Formula; Space group; Case; Theory; Remark; Result; measured
In4GaAlSb6; P3m1; -; PBE0; doubtful: the step to a band edge, which was taken from another method's bands, may not hold here; computed energy band gap 0.7 eV; -
BaNbMnP₂; I4̄m2, #119; -; PBE; doubtful: it includes the strain energy of another functional's geometry; formation energy per atom -0.8 eV per atom; -
spinel cadmium aluminum selenide; -; cell parameters taken from CdCr₂Se₄; PBE; -; "hole conductivity effective mass (directional harmonic mean) 0.546 m0; Hill shear modulus 26.21 GPa; E_VRH 70.07 GPa; elastic constant C11 87.99 GPa; elastic constant C12 63.30 GPa"; -
Y₂InN₃; P3̄m1, #164; -; LDA; -; volume per atom 13 Å³/atom; -
Al3N2As; Imm2; -; MACE-MPA-0 (machine-learned potential); -; formation energy per atom -0.9 eV per atom; -
ordered GeSe₀.₂₅S₀.₇₅; Pm3̄m, #221; -; LDA; -; volume per atom 19 Å³/atom; -
ScIn₂N₃; Cmc2₁, #36; under uniaxial strain of +1% in the [001] direction; r²SCAN; -; "unit-cell parameter a 10.59 Å; b-axis lattice constant 6.110 Å; c 5.670 Å; density 5.730 g/cm^3; average nearest-neighbor distance 2.124 Å; shortest In–neighbor distance in the first coordination shell 2.165 Å"; -
Sc2InGaO6; P-6m2; -; PBE; -; computed energy band gap 2.4 eV; -
Mn; Fm-3m; -; PET-OMat-S (machine-learned potential); -; incompressibility 75 GPa; Mn (I-43m): bulk modulus 131 GPa (powder, X-ray diffraction in a diamond anvil cell to 42 GPa)
InB3N3As; Pmm2; -; MACE-MPA-0+D3(BJ) (machine-learned potential); doubtful: it relaxed to a cell whose proportions differ from the given one's by over 8%; volume per atom 13 Å³/atom; -
ordered Hf₀.₅Zr₀.₅O₂; P4̄m2, #115; -; vdW-DF; -; m_e* 0.83 m0; -
Zr₃CN; R3m, #160; -; PET-OMAD-S (machine-learned potential); -; "elastic constant C44 63.67 GPa; Poisson's ratio (Hill) 0.269; isotropic aggregate V_P 6.284 km s⁻¹; speed of sound (shear waves, polycrystal) 3.535 km s⁻¹; Debye characteristic temperature from elastic data 477.5 K"; -
WMoS2Se2; Pm; -; GFN1-xTB (tight binding); doubtful; m_e* 0.86 m0; -
Nb2Se5; I4/mmm; at 7.5 GPa; PBEsol; -; N(E) within ~0.2 eV of E_F 0.683 states/eV per atom; -
WCrO₆; P4/nmm, #129; -; PBE; -; volume per atom 15 Å³/atom; -
Na₂AuInP₂; P4̄m2, #115; -; PET-OMAD-S (machine-learned potential); -; frequency of the lowest Γ-point optical mode (negative values denote imaginary frequencies) -45.65 cm⁻¹; -
InGa3Al2Sb6; Cm; -; SCAN; doubtful: it includes the strain energy of another functional's geometry; formation energy per atom -0.2 eV per atom; -
zirconium(IV) selenide; -; 2D sheet, uniaxially strained in-plane by +1.5%, normal to a shortest lattice vector; HSE06@PBE; -; E_vac − E_CBM 4.7 eV; -
PbCd₂S₃; Cc, #9; -3.6% strain along the [010] axis, no transverse cell relaxation; SevenNet-l3i5 (machine-learned potential); -; "elastic strain energy 6.617 meV/atom; tension-positive uniaxial stress -2.014 GPa"; -
fluorite-type niobium dihydride; -; -; PET-OMat-S (machine-learned potential); -; incompressibility 193 GPa; -
baria; P4/nmm, #129; -; PBE+D3(BJ); -; computed energy band gap 3.5 eV; BaO (rocksalt, Fm-3m): band gap 4.0 eV
W₆C₅; C2/m, #12; -; PET-OMAD-S (machine-learned potential); -; volume per atom 11 Å³/atom; -
LiZnF₃; Pm3̄m, #221; -; HSE06@PBE; -; computed lowest direct bandgap 3.273 eV; -
MnCoPdNi; Pmmm, #47; -; PET-OMat-S (machine-learned potential); -; "Hill shear modulus 77.03 GPa; E_VRH 193.9 GPa; Poisson's ratio (Hill) 0.259; isotropic aggregate V_P 5.058 km s⁻¹; speed of sound (shear waves, polycrystal) 2.886 km s⁻¹; Debye characteristic temperature from elastic data 411.2 K"; -